First-principles data

crystal & space group & case & functional & remark & result & measured \\
\hline
IrN2 & P21/c & Ta substituting for Ir, 1 in 12 & DFT-HSE06 & - & substitution energy -1.96 eV & - \\
Bi3Te4 & R-3m & sheet, 2 layers & rVV10 & doubtful & density of states within about 0.2 eV of the Fermi level 0.437 states/eV per atom & - \\
BaCu2O2 & I41/amd & - & DFT-r2SCAN & - & lattice constant a 5.731 Å; lattice constant c 10.03 Å & a = 5.722, c = 10.064 Å (diffraction) \\
Pb$_3$SSe$_4$Sn$_2$ & I4/mmm & Se$_{Pb}$ (q = 0) center (next to 6 Se), 30-atom cell, μ$_i$ = μ$_i$(pure element) & DFT-r2SCAN & - & defect formation energy 2.42 eV & - \\
HfTi4MoN6 & C2/m & (110) surface, 8.6 Å film & DFT-PBEsol & - & work function 3.18 eV & - \\
scheelite-type ScVO4 & I41/a & As substituting for V, 1 in 8 & TASK & - & calculated widest gap near the Fermi level 3.230 eV; calculated gap between filled and empty levels 3.230 eV & undoped ScVO4 (I41/amd): optical gap = 3.49 eV (77 K, lowest band of the luminescence excitation spectrum) \\
Nb$_4$Ti & C2/m & (110) surface plane, film 13.0 angstroms in thickness & DFT-HSE06 & - & density of states within about 0.2 eV of the Fermi level 1.014 states/eV per atom & - \\
Al$_5$Au$_5$Sr$_2$ & Pmmm & Cu$_{Au}$ center (next to 6 Al), 1 in every 10 substituted & DFT-r2SCAN & - & lattice constant a 4.325 Å; lattice constant b 5.530 Å; lattice constant c 9.941 Å; mean distance from the doped site to its 6 nearest neighbours 2.667 Å; change in volume per atom -1.160 % & - \\
RuSn$_2$ & I4/mcm & (100) surface plane, film 6.4 angstroms in thickness & DFT-HSE06 & - & density of states within about 0.2 eV of the Fermi level 0.197 states/eV per atom & - \\
Cu$_4$Nb$_5$Si$_4$ & I4/m & Ag$_{Cu}$ center, 1 in every 12 substituted & PET-OMat-S (machine-learned potential) & - & substitution energy 0.93 eV & - \\
N$_2$OSnTi$_4$ & P$\bar{6}$m2 & V$_{Ti}$ (q = 0) center (6-fold site), 32-atom host supercell & r2SCAN+SOC & - & density of states within about 0.4 eV of the Fermi level 0.518 states/eV per atom & - \\
As$_2$Hf$_6$Mn & P$\bar{6}$2m & P$_{As}$ center, 1 in every 6 substituted & DFT-r2SCAN & - & density of states within about 0.4 eV of the Fermi level 0.620 states/eV per atom; spin polarisation near the Fermi level 0.02 %; net spin moment of the cell 8.551 μB; largest spin moment on one atom 2.528 μB & - \\